Calculated properties

At the r2SCAN level, Ba2PbHfO6 [P4/mmm] (remark: doubtful: it includes the strain energy of another functional's geometry) shows a ΔH$_f$ of -2.82 eV/atom.

According to SevenNet-0 (machine-learned potential), TiMoCN [Cm, No. 8] has a ΔH$_f$ of -0.55 eV/atom.

At the MACE-MPA-0 (machine-learned potential) level, Mn$_2$Rh$_2$SbAs$_3$ [Pm, No. 6] shows a ΔH$_f$ of -0.33 eV/atom.

According to PBEsol, In$_2$BiSbTe$_4$ [C2/m, No. 12] has a ΔH$_f$ of -0.20 eV/atom.

According to LDA, HfN [F$\bar{4}$3m, No. 216] has a ΔH$_f$ of -1.79 eV/atom. In the lab, HfN (cubic, Fm-3m) shows a formation enthalpy of -88.24 kcal/mol.

At the PBE level, ZrNbSi$_2$ [Pmmm, No. 47] (remark: doubtful: it includes the strain energy of another functional's geometry) shows a ΔH$_f$ of -0.42 eV/atom.

At the MACE-MPA-0 (machine-learned potential) level, Co2Si5 [P4/mmm] shows a ΔH$_f$ of -0.24 eV/atom.

According to revTPSS, HfMoN$_2$ [P$\bar{3}$m1, No. 164] (remark: doubtful: it includes the strain energy of another functional's geometry) has a ΔH$_f$ of -0.92 eV/atom.

At the PBE level, SnSO$_5$ [Pnma, No. 62] shows a ΔH$_f$ of -1.23 eV/atom.

According to PBE, Sr$_2$ZrPbO$_6$ [I4/m, No. 87] (remark: doubtful: it includes the strain energy of another functional's geometry) has a ΔH$_f$ of -2.49 eV/atom.

According to vdW-DF-cx, CuSnO$_2$ [P4mm, No. 99] (remark: doubtful: it relaxed to a cell whose proportions differ from the given one's by over 8%) has a ΔH$_f$ of -0.96 eV/atom.

At the MACE-MPA-0 (machine-learned potential) level, K$_4$PbI$_6$ [Pbam, No. 55] shows a ΔH$_f$ of -1.38 eV/atom.

According to PBE+D3(BJ), Cu2GaAlO4 [P-3m1] has a ΔH$_f$ of -1.68 eV/atom.

According to PET-OMAD-S (machine-learned potential), TaNb2CN2 [Immm] has a ΔH$_f$ of -1.03 eV/atom.

According to PBE, a nanosheet of As$_2$O$_3$ has a ΔH$_f$ of -0.99 eV/atom.

According to LDA, FeCoPtNi [Pmmm, No. 47] has a ΔH$_f$ of -0.10 eV/atom.

At the PBEsol level, MnFeCo$_3$Ni$_3$ [P4mm, No. 99] shows a ΔH$_f$ of 0.00 eV/atom.

According to r2SCAN+D3(BJ), InB7P8 [Pmm2] has a ΔH$_f$ of 0.25 eV/atom.

According to SevenNet-0 (machine-learned potential), Pb$_2$SbTaO$_6$ [Amm2, No. 38] has a ΔH$_f$ of -1.74 eV/atom.

According to PBEsol, ZrZn$_3$ [I4/mmm, No. 139] has a ΔH$_f$ of -0.23 eV/atom.

At the MACE-MPA-0 (machine-learned potential) level, ZnSn$_3$O$_4$ [P4mm, No. 99] (remark: doubtful: it includes the strain energy of another functional's geometry) shows a ΔH$_f$ of -1.34 eV/atom.

At the PBEsol level, wurtzite GaAs shows a ΔH$_f$ of -0.30 eV/atom. As measured, GaAs (F-43m) has a formation enthalpy of -87.7 kJ/mol (298 K, tin solution calorimetry).

At the RPBE level, Cu$_2$AgSn$_2$ [P3m1, No. 156] shows a ΔH$_f$ of 0.07 eV/atom.

At the PBEsol level, Sc3TaO7 [Cmmm] (remark: doubtful: it includes the strain energy of another functional's geometry) shows a ΔH$_f$ of -3.29 eV/atom.

At the MACE-MPA-0 (machine-learned potential) level, IrCo2Ni [P4/mmm] shows a ΔH$_f$ of 0.08 eV/atom.

At the rVV10 level, KGaSSe [P$\bar{6}$m2, No. 187] shows a ΔH$_f$ of -0.33 eV/atom.

According to revPBE, CoAgNi [P3m1, No. 156] (remark: doubtful: it includes the strain energy of another functional's geometry) has a ΔH$_f$ of 0.31 eV/atom.

According to PET-OMat-S (machine-learned potential), shandite-type Ni3Sn2S2 [R-3m] has a ΔH$_f$ of -0.40 eV/atom.

At the PBE level, ordered Zr$_{0.25}$Hf$_{0.75}$O$_2$ [Cm, No. 8] shows a ΔH$_f$ of -3.50 eV/atom.

At the PBE+U level, CuVOF$_4$ [P2$_1$/c, No. 14] shows a ΔH$_f$ of -2.39 eV/atom.

According to PBEsol, GeSc$_2$Se$_2$Te$_2$ [C2, No. 5] has a ΔH$_f$ of -0.99 eV/atom.

At the LAK level, Mn$_3$S$_2$Se [I$\bar{4}$m2, No. 119] (magnetic ordering: ferromagnetic) (remark: doubtful: it includes the strain energy of another functional's geometry) shows a ΔH$_f$ of -1.11 eV/atom.